First-principles data

We ran PBEsol+D3 on SrLiTeF (space group P4/nmm) and found that its formation enthalpy is -2.35 eV atom⁻¹.
We ran r2SCAN+D3(BJ) on Sb2InSn (space group P4/mmm) (under biaxial strain of -2% in the (001) plane) and found that its cell volume per atom is 27.0 A^3/atom.
We ran HSE on BeSe (space group P63/mmc) (at 4 GPa) and found that its unit cell dimension a is 3.450 Å, its length of lattice vector c is 5.449 Å, its calculated density is 5.201 g/cc, its average nearest-neighbour interatomic distance is 2.413 Å, its minimum first-shell coordination distance d_min of Se is 2.413 Å and its first-shell Se bond distance (max.) is 2.413 Å. As measured, BeSe (sphalerite, F-43m) at ambient pressure has a density of 4.315 g/cm³.
When In2Al4N3Sb3 (space group P3m1) is calculated with WC, the DOS within ~0.4 eV of E_F is 0.350 states/eV per atom.
We ran r²SCAN on the Y-Cd-Al compound YCdAl (space group P63/mmc) and found that its cell volume per atom is 22.8 A^3/atom.
We ran r2SCAN+rVV10 on C5H13N3O3 (space group P-1) (under biaxial strain of +2% in the (001) plane) (remark: doubtful) and found that its electron effective mass is 6.68 m_0.
We ran LDA on Pb4HgO5 (lead mercury oxide) (space group I4/m) and found that its electron effective mass is 0.32 m_0.
We ran PET-OMat-S (machine-learned potential) on rhombohedral Lu6MoO12 (remark: without LO-TO splitting) and found that its highest Γ-point phonon frequency is 737 cm-1.
We ran rev-vdW-DF2 on WPt2Se3Te3 (space group Cm) (at 4 GPa) and found that its cell volume per atom is 22.8 A^3/atom.
We ran LDA on VWSiC3 (space group P3m1) and found that its DOS within ~0.2 eV of E_F is 0.464 states/eV per atom.
We ran GGA-PBEsol on ZrPtGe2 (zirconium platinum germanide) (space group P4/nmm) (at a pressure of 4 GPa) and found that its calculated VBM–CBM gap is 0.00 eV.
When the Co-Ni compound CoNi5 (space group P2/m) (under biaxial strain of +1.5% in the (100) plane) is calculated with LAK, the net magnetic moment μ is 0.94 μB/atom.
We ran PET-OMAD-S+D3(BJ) (machine-learned potential) on rhombohedral arsenic (ε_[1-100] = +1%, uniaxial) (remark: doubtful: it relaxed to a cell whose proportions differ from the given one's by over 8%) and found that its cell volume per atom is 19.8 A^3/atom. In the lab, unstrained As (R-3m) shows a volume of 21.52 Å³/atom (299 K, diffraction).
When Ga5AlN2As4 (space group Cm) (ε_[001] = -1.5%, uniaxial) is calculated with GGA-PBEsol, the energy relative to the unstrained structure is 1.968 meV atom⁻¹ and the σ_uniaxial (tensile > 0) is -2.157 GPa.
When FeCSi (space group C2/m) (spins ferromagnetic) is calculated with optB86b-vdW, the net magnetic moment μ is 0.15 μB/atom.
We ran r²SCAN on PdCuSn (space group P4/nmm) and found that its formation enthalpy is -0.22 eV atom⁻¹.